compound, symmetry, system, method, remark, highest Γ-point phonon frequency [cm-1], observed
Sn5Ge4Si, Cm, -, DFT-LDA, without LO-TO splitting, 364, -
wurtzite CdS, "P63mc, hexagonal", (0001) plane strained biaxially by +1.5%, GGA-PBE, without LO-TO splitting, 275, "CdS (F-43m): highest zone-centre phonon = 246 cm⁻¹ (film, 4.1 nm, 100 K, in situ resonant Raman)"
GeBi2Te4, -, "2D sheet, strained +0.8% along both in-plane axes", MACE-MPA-0 (machine-learned potential), without LO-TO splitting, 186, -
Fe3MnPt3Ni5, "Pmmm, orthorhombic", -, MACE-MPA-0 (machine-learned potential), without LO-TO splitting, 255, -
In2CrO6, "P-31m, trigonal", +3% uniaxial strain parallel to [0001], GGA-PBEsol, without LO-TO splitting, 725, -
α-LiAlO2, -, at 12 gigapascals, GGA-PBE, without LO-TO splitting, 736, -
rock-salt TiC, -, (001) plane strained biaxially by +1.5%, MEAM (force field), without LO-TO splitting, 729, -
Sc2InN3, "Immm, orthorhombic", -, MACE-MPA-0 (machine-learned potential), without LO-TO splitting, 530, -
MgRu6As2P2, "Amm2, orthorhombic", -, PET-MAD-S 1.6 (machine-learned potential), without LO-TO splitting, 394, -
NaSrP, "P-62m, hexagonal", "+1% biaxial strain parallel to (0001), zero out-of-plane strain", PET-MAD-S 1.6 (machine-learned potential), without LO-TO splitting, 248, -
LaHg3, "Pm-3m, cubic", -, PET-OMAD-S (machine-learned potential), without LO-TO splitting, 102, -
fluorite-type CoSi2, -, -, PW91, without LO-TO splitting, 330, -